compound, space group, case, method, average volume per atom [Å³/atom], experiment
MnFeO3, R-3, -, r2SCAN+U, 10.1, -
Zr₂Ge, No. 139, -, DFT (r2SCAN), 20.0, -
SrPdSi, No. 198, -, DFT (r2SCAN), 23.2, -
cryolite-type Na₃NiF₆, -, -, r2SCAN+U, 11.8, volume = 12.11 Å³/atom (diffraction)
Cs2Fe2O3Cl2, R32, -, DFT (PBE), 28.7, -
CsAuS₃, No. 11, -, DFT (PBEsol), 28.4, -
LiBaInAs₂, No. 119, -, HSEsol, 24.3, -
Cs₆OI₂, No. 225, -, DFT (r2SCAN), 56.8, -
Co₃O₂(BO₃), No. 10, -, r2SCAN+U, 9.4, Co3O2(BO3) (Pbam): volume = 9.47 Å³/atom (diffraction)
NaOH, No. 44, -, r2SCAN+D3, 9.5, NaOH (P21/m): volume = 10.98 Å³/atom (diffraction)
KTl₃(CO₃)Cl₂, No. 6, -, r2SCAN+rVV10, 21.9, -
Na₄Fe₂ZnP₄, No. 121, -, DFT (r2SCAN), 18.9, -
K₄Hg₂I₃Br₅, No. 1, -, r2SCAN+rVV10, 36.9, -
Rb₂PdI₅, No. 123, -, r2SCAN+rVV10, 41.4, -
TaPb₇S₂, No. 164, -, r2SCAN+rVV10, 26.7, -
Mn₄TaS₈, No. 1, -, DFT (r2SCAN), 19.9, -
PrBi₂, No. 64, -, DFT (r2SCAN), 32.7, -
ZrSiO, No. 129, -, DFT (PBE), 13.4, -
SrZn₂, No. 63, nonmagnetic calculation, DFT (r2SCAN), 26.6, SrZn2 (Imma): volume = 24.28 Å³/atom (diffraction)
Si₄BiAs₅, No. 8, -, r2SCAN+rVV10, 24.1, -
Cs2NaRhCl6, Fm-3m, -, DFT (PBE), 28.6, -
LaMnGa, No. 38, -, DFT (r2SCAN), 23.5, -
KInGeTe₄, No. 82, -, DFT (r2SCAN), 38.8, -
Mn₄Fe₂Si₂B, No. 38, -, DFT (r2SCAN), 11.6, -